Calculated properties

CdI2-type anhydrous magnesium chloride, gallium replacing magnesium (Ga<sub>Mg</sub>), 1 out of 9; PBE+D3(BJ); theoretical maximum gap around the Fermi energy 2.573 eV; theoretical E<sub>LUMO</sub> − E<sub>HOMO</sub> 0.000 eV; vs experimental value: undoped MgCl2 (R-3m): band gap = 9.2 eV
copper chromium disulfide (space group R3m, No. 160), neutral vacancy on the sulfur sublattice (V<sub>S</sub>) (6-fold site), calculated in a cell of 28 atoms; r2SCAN (remark: doubtful); theoretical maximum gap around the Fermi energy 0.676 eV; theoretical E<sub>LUMO</sub> − E<sub>HOMO</sub> 0.676 eV; vs experimental value: CuCrS2 (R3m): band gap = 0.83 eV (nanostructure, UV-vis-NIR absorption)
AgHF2 (space group R-3m), Cl substituting for F, 1 in 16; HSE06@PBE; theoretical maximum gap around the Fermi energy 3.482 eV; theoretical E<sub>LUMO</sub> − E<sub>HOMO</sub> 3.482 eV
ordered Mg<sub>0.5</sub>Zn<sub>0.5</sub>O (space group P-4m2, No. 115), silver replacing magnesium (Ag<sub>Mg</sub>), 1 out of 8; PBE; theoretical maximum gap around the Fermi energy 1.031 eV; theoretical E<sub>LUMO</sub> − E<sub>HOMO</sub> 0.152 eV; vs experimental value: Mg0.5Zn0.5O (alloy, P63mc): band gap = 4.5 eV (film)
SnS2 (space group I41/amd), N substituting for S, 1 in 16; r2SCAN; theoretical maximum gap around the Fermi energy 1.169 eV; theoretical E<sub>LUMO</sub> − E<sub>HOMO</sub> 1.169 eV; vs experimental value: SnS2 (P-3m1): band gap = 2.22 eV (single crystal, n-type, grown by chlorine vapor transport)
LaH<sub>2</sub>F (space group P6/mmm, No. 191); HSEsol; theoretical maximum gap around the Fermi energy 3.156 eV; theoretical E<sub>LUMO</sub> − E<sub>HOMO</sub> 3.156 eV
ordered Ga<sub>0.75</sub>Al<sub>0.25</sub>N (space group P-43m, No. 215), neutral vacancy on the aluminum sublattice (V<sub>Al</sub>), calculated in a cell of 32 atoms; HSE06@PBE; theoretical maximum gap around the Fermi energy 1.469 eV; theoretical E<sub>LUMO</sub> − E<sub>HOMO</sub> 0.917 eV; net spin magnetic moment per cell 3 μB; maximum spin magnetic moment on a single atom 0.228 μB; vs experimental value: Ga0.75Al0.25N (alloy): optical gap = 4.2 eV (film, nanostructure, 10 K, approximate absorption edge, waveguide layer in GaN quantum dot heterostructure, photoluminescence excitation)
ordered Ge<sub>0.2</sub>Si<sub>0.8</sub> (space group R-3m, No. 166); r2SCAN; theoretical maximum gap around the Fermi energy 0.715 eV; theoretical E<sub>LUMO</sub> − E<sub>HOMO</sub> 0.715 eV; vs experimental value: Ge0.2Si0.8 (alloy, amorphous): optical gap = 1.62 eV (film, hydrogenated (a-Si1-xGex:H), glow discharge)
ordered Ga<sub>0.5</sub>Al<sub>0.5</sub>N (space group P3m1, No. 156), neutral vacancy on the nitrogen sublattice (V<sub>N</sub>) (next to 4 Ga), calculated in a cell of 32 atoms; PBE+D3(BJ); theoretical maximum gap around the Fermi energy 1.800 eV; theoretical E<sub>LUMO</sub> − E<sub>HOMO</sub> 0.000 eV
indium monochloride (space group Cmcm, No. 63); r²SCAN+rVV10; theoretical maximum gap around the Fermi energy 1.114 eV; theoretical E<sub>LUMO</sub> − E<sub>HOMO</sub> 1.114 eV
ordered ZnSe<sub>0.5</sub>Te<sub>0.5</sub> (space group P3m1, No. 156), neutral vacancy on the tellurium sublattice (V<sub>Te</sub>), calculated in a cell of 36 atoms; PBE0@PBE; theoretical maximum gap around the Fermi energy 2.543 eV; theoretical E<sub>LUMO</sub> − E<sub>HOMO</sub> 2.543 eV; vs experimental value: undoped ZnSe0.5Te0.5 (alloy, F-43m): band gap = 2.3 eV
Ge2SiN4 (space group R3m); PBEsol+D3; theoretical maximum gap around the Fermi energy 1.807 eV; theoretical E<sub>LUMO</sub> − E<sub>HOMO</sub> 1.807 eV